Computed values

When triclinic C28P10OCl6 (P1) (NSP calculation) is calculated with r2SCAN+rVV10, the calculated band gap E_g is 0.17 eV.
We ran HSEsol on monoclinic Tl3InCl6 (C2/m) and found that its calculated band gap E_g is 3.84 eV.
We ran PBE on orthorhombic Cs10Ni2O4Te3 (Pmmm) and found that its calculated band gap E_g is 0.37 eV.
When SiAs (C2/m) is measured, the band gap is 1.45 eV (powder, diffuse reflectance). When trigonal silicon monoarsenide (P-3m1) is calculated with HSE06, the calculated band gap E_g is 1.50 eV.